Simulation summary

We ran MACE-MPA-0+D3(BJ) (machine-learned potential) on a 2D sheet of NbOBrI (biaxially strained in plane by +1.5%) and found that its E_strained − E_unstrained is 4.606 meV per atom and its mean in-plane 2D stress (positive = tensile) is 1.348 N/m.
We ran AM05 on ordered ZnSe₀.₅Te₀.₅ in R3m, rhombohedral and found that its calculated smallest valence-to-conduction band gap at the same k-point is 0.619 eV. Experiment gives ZnSe0.5Te0.5 (alloy, F-43m) a band gap of 2.12 eV.
We ran LDA on SnGeS2 in P4/mmm and found that its elastic stiffness constant C44 is 24.98 GPa, its Poisson's ratio νH in the Hill approximation is 0.241, its longitudinal sound speed in the polycrystalline material is 4.947 km s⁻¹, its polycrystalline shear wave velocity is 2.889 km s⁻¹ and its Debye temperature from elastic wave velocities is 344.3 K.
We ran TPSS on c-Si and found that its calculated smallest valence-to-conduction band gap at the same k-point is 2.719 eV. In the lab, it shows a smallest direct gap of 3.4 eV (298 K, at Γ).
We ran PBEsol on ordered InP₀.₈₇₅As₀.₁₂₅ in Cm, monoclinic (remark: doubtful) and found that its conduction-band effective mass is 0.21 m_0.
We ran EAM (force field) on intermetallic AgAl₃ in Pm3̄m, cubic and found that its incompressibility is 96 GPa.
When the hafnium niobium oxide Hf₃NbO₈ in I4̄2m, tetragonal (-0.5% uniaxial strain parallel to [001]) is calculated with PBEsol, the E_strained − E_unstrained is 0.236 meV per atom and the applied uniaxial stress (σ > 0 for tension) is -1.579 GPa.
We ran SCAN on intermetallic PdNi₃Sn₄ in Pm, monoclinic (+3% (100) biaxial strain) and found that its mean density of states in a window of roughly ±0.2 eV centred on EF is 0.336 states/eV per atom.
When TiSnS₃Se in P3m1, trigonal (+1.6% (0001) biaxial strain) is calculated with MACE-MPA-0+D3(BJ) (machine-learned potential) (remark: without LO-TO splitting), the highest phonon wavenumber at q = 0 (without LO–TO splitting) is 344 cm^-1.
When Sr₂TaO₂S₂ in Imm2, orthorhombic is calculated with r2SCAN, the mean density of states in a window of roughly ±0.2 eV centred on EF is 0.389 states/eV per atom.
We ran AM05 on the indium gallium arsenide In₂GaAs₃ in Imm2, orthorhombic (+4.5% shear deformation between [001] and [100]) and found that its E_strained − E_unstrained is 6.664 meV per atom and its shear stress component is 1.809 GPa.
We ran RPBE on intermetallic Pt₃Au₂CuSn₆ in P3̄m1, trigonal and found that its calculated VBM–CBM gap is 0.00 eV.
We ran PBE on Ti₂N₂O in Cmc2₁, orthorhombic and found that its conduction-band effective mass is 0.93 m_0.
We ran PBE on the zirconium nitride ZrN in P6₃/mmc, hexagonal and found that its mean density of states in a window of roughly ±0.2 eV centred on EF is 0.344 states/eV per atom and its ⟨vF⟩ is 5.677 10⁵ m/s.
When ordered Ge₀.₇₅Si₀.₂₅O₂ in C2/m, monoclinic is calculated with rigid-ion Morse (force field), the volume is 9.1 Å3/atom.
When zinc-blende GaSb in F-43m (+1.5% biaxial strain in the (001) plane) is calculated with vdW-DF2 (remark: without LO-TO splitting), the highest phonon wavenumber at q = 0 (without LO–TO splitting) is 178 cm^-1. When GaSb (F-43m) is measured, the highest zone-centre phonon is 226 cm⁻¹ (by Raman scattering, on a bulk sample).